crystal	symmetry	system	theory	remark	result	measured
MgZnSe₂	P-4m2	(112) surface	r²SCAN	on (112), next to Se and Zn	r2SCAN E_act for H₂_ads dissociation 1.41 eV; kinetic barrier to dissociative adsorption of H₂ gas with the r2SCAN meta-GGA 1.286 eV; r²SCAN co-adsorption energy of adjacent H₂ fragments 1.24 eV; ETS(H₂ dissociation, r²SCAN) 1.29 eV	-
NaSi₂N₃	Cmc2₁	-	HSE06+D3	-	calculated bandgap energy 6.01 eV	-
high-temperature GeS₂	-	substitutional P impurity at the Ge site	the study of a defect in HSE06 (with r²SCAN+rVV10's lattice and size correction)	-	depth of the defect donor level from the conduction band edge (HSE06 hybrid functional) 1.12 eV; acceptor transition level of the defect above the valence band maximum (HSE06) 2.67 eV; HSE06 ionization energy of the deepest defect level, measured from the nearer band edge 1.12 eV	-
InAsSe	Cmcm	neutral In-site vacancy	r²SCAN+rVV10	-	M_tot(with vacancy) − M_tot(pristine) 0.00 μB	-
Ca₃Pd₄Ge₄	Immm	-	r²SCAN	-	bulk modulus B 84 GPa	-
Ba₂GeSi₃O₁₀	P2₁	-	r²SCAN+rVV10	-	bulk modulus B 57 GPa	-
grattarolaite (Fe3O3(PO4))	R3m	(11-20) surface	r²SCAN	-	VBM depth below vacuum 6.98 eV	-
Ba₅Pd₂	C2/c	(111) surface	r²SCAN	-	E_surf 0.40 J/m^2	-
MgHgZn2S4	I-42m	-	DD-r²SCANH with spin-orbit coupling	-	DD-r²SCANH Eg(min. direct) − Eg(fundamental) 0.00 eV	-
Zr₃BeP₂	Pnma	(201) surface	r²SCAN+rVV10	-	E_vac − EF 3.78 eV	-
Ni₂SiO₄	Fd-3m	-	r²SCAN+U	-	slope of wavenumber versus pressure for the highest mode at the Brillouin zone centre 4.35 cm⁻¹ per GPa; Grüneisen constant of the highest-wavenumber vibration at the Brillouin zone centre 1.17; Raman pressure coefficient ∂ω/∂p (highest-frequency Raman line) 4.35 cm⁻¹ per GPa; minimum Grüneisen parameter of zone-center modes above 50 cm⁻¹ 0.70; bulk modulus under hydrostatic pressure 225 GPa; highest Γ-point phonon frequency without LO–TO splitting 838 cm⁻¹	highest zone-centre phonon 848 cm⁻¹ (Raman)
MgHgTe₂	R3m	neutral Hg-site vacancy, Hg-rich regime	r²SCAN	-	defect formation enthalpy ΔHf 1.83 eV	-
Sc5Sn3	P63/mcm	-	r²SCAN	-	elongation of the equilibrium morphology 1; flatness of the equilibrium crystal habit 1.206; surface area fraction of the dominant form on the equilibrium crystal shape 33 %; area-averaged γ of the equilibrium crystal shape (ECS) 1.28 J/m^2; formation energy of a 5 nm nanoparticle -0.518 eV/atom; particle sphericity from the Wulff construction 0.95	-
AgZnInTe₃	C222₁	carriers: holes	HSE06 with spin-orbit coupling where it matters, averaged at 300 K, over all directions	-	average hole effective mass (HSE06) 0.46 mₑ	-
ilmenite-type LiAsO₃	-	-	r²SCAN	-	calculated bandgap energy 4.60 eV	-
β-MoGe₂	-	(001) surface	r²SCAN	-	r2SCAN molecular adsorption energy of H₂O -0.18 eV	-
Ba₈Zr₃Sb₄O₂₄	P-3m1	-	HSE06	-	calculated bandgap energy 3.91 eV	-
Al₂SbP	I-42d	-	r²SCAN+rVV10	-	volume per atom 24.4 Å³ per atom	-
rhombohedral Al₄C₃	R-3m	(0001) surface, slab: large	r²SCAN	-	r2SCAN-calculated fluorine adsorption energy ΔE_F -0.688 eV	-
VRu₄Si₃	Im-3m	-	r²SCAN	-	mass density 8.93 g/cm3; energy above the convex hull of competing phases 9 meV atom⁻¹; cohesive energy 6.13 eV/atom; total DOS at the Fermi energy 0.36 per eV per atom	-
LiTaF6	R-3	-	r²SCAN	-	ion-clamped dielectric constant (r²SCAN) 2.22	-
Sc₈FeCu₂	C2/m	-	r²SCAN	-	largest local moment 1.13 μB; μ_0M_s 0.00 T; magnitude of the spin polarisation of the Fermi-level density of states 0.00 %; energy of the lowest non-ferromagnetic order relative to the ferromagnetic state -5 meV per magnetic atom	-
scheelite-type CaMoO₄	-	-	r²SCAN	-	heat of formation -2.76 eV/atom	formation enthalpy -1541.4 kJ/mol (single crystal, 298 K)
SrZn₄O₅	P3m1	-	r²SCAN	-	ion-clamped dielectric constant (r²SCAN) 4.29	-
CaNi₂Si	P6₃/mmc	-	r²SCAN+rVV10	-	modulus of elasticity in shear 45 GPa; modulus of elasticity 116 GPa	-
Hf₂AlC MAX phase	-	(10-10) surface	r²SCAN	-	E_vac − EF 3.86 eV	-
Y₂₇CuB₅₃	P-6m2	-	r²SCAN	-	volume per atom 12.3 Å³ per atom	-
Gd8Lu7YO24	P-1	-	r²SCAN	-	heat of formation -3.74 eV/atom	-
Li₂SrSiO₄	P3₁21	(10-10) surface	r²SCAN	-	E_ads(H₂O) on a metal or metalloid ion -1.26 eV; E_ads(NH₃) on a metal or metalloid ion -0.83 eV; H₂O adsorption energy minus NH₃ adsorption energy on a metal/metalloid cation -0.43 eV	-
SrAu2Al3	C2/m	-	r²SCAN	-	net magnetic moment μ 0.00 Bohr magnetons per atom	-
Ag₈Cd₃AuGe₄Te₁₂Se₄	Cm	(101) surface	r²SCAN+rVV10	-	E_surf 0.46 J/m^2	-
GdFe₂GeC	Cmcm	(110) surface	r²SCAN	-	E_surf 1.93 J/m^2	-